[SevenNet-l3i5 (machine-learned potential)] RhPtCu6 (space group P-6m2) (remark: without LO-TO splitting): highest optical phonon frequency at Γ = 236 cm⁻¹
[PBE] Fe7Ni (space group C2/m), under biaxial strain of -2% in the (001) plane: magnetic moment = 1.99 μB per atom
[PBE] alpha-LiAlO2 (space group R-3m), -1% [0001] uniaxial strain: atomic volume = 8.2 Å^3/atom; vs experiment: unstrained LiAlO2 (P41212): volume 10.43 Å³/atom (345 K, diffraction)
[rigid-ion Morse (force field)] Ba3ZrSn2O9 (space group P-3m1): atomic volume = 14.3 Å^3/atom
[LDA+SOC] Au (space group Fm-3m): mean density of states in a window of roughly ±0.2 eV centred on EF = 0.299 states/eV per atom, mean magnitude of the group velocity on the Fermi surface = 12.86 10⁵ m/s
[PBE] ZrS2, isolated sheet: ionisation energy = 6.68 eV
[r2SCAN] HfNb3O8 (space group Immm): lattice parameter a = 6.056 Å, cell length b = 6.815 Å, c-axis lattice parameter = 6.965 Å, crystallographic density Dx = 6.761 g/cm^3, average distance from each atom to its closest neighbor = 2.022 Å, shortest Nb–X distance (X in the first shell) = 1.958 Å
[PBEsol] LiAsF6 (space group R-3), -3% [11-20] uniaxial strain: low-frequency dielectric constant = 5.6